DFT results

crystal; space group; case; functional; remark; result; experimental value
SiSn; Imm2, #44; -1.2% biaxial strain in the (001) plane; GGA-PBE; -; "maximum first-shell bond length around silicon 2.621 angstrom; strain perpendicular to the (001) plane 0.982 %"; -
BiAgF₄; R3̄m, #166; -; GGA-PBE; -; average electron effective mass 0.77 m_e; -
SiO2; P6322; at 8 GPa; Tersoff (force field); -; min. optical phonon freq. at Γ (imag. as negative) -234.0 cm-1; -
hcp Pd; P6₃/mmc, #194; -; PW91; -; volume 15.4 A^3/atom; Pd (Fm-3m): volume 14.75 Å³/atom (diffraction)
BaMg2; P63/mmc; -; PBE+D3(BJ); doubtful: the cell isn't fully relaxed; formation enthalpy -0.14 eV atom⁻¹; formation enthalpy -6.4 kJ/mol, or -0.022 eV/atom (MgZn2 type (C14), 298 K)
MgHgZnS3; P3m1; -; r2SCAN+D3(BJ); -; theoretical E_g^dir 1.422 eV; -
Ti₂Ge₂TeO; P4mm, #99; -; r²SCAN; doubtful; DOS near E_F (about ±0.2 eV) 0.210 states/eV per atom; -
Zr2GeSiO8; I-4; +0.8% uniaxial strain along [100]; HSE06@PBE; -; theoretical E_g^dir 6.158 eV; -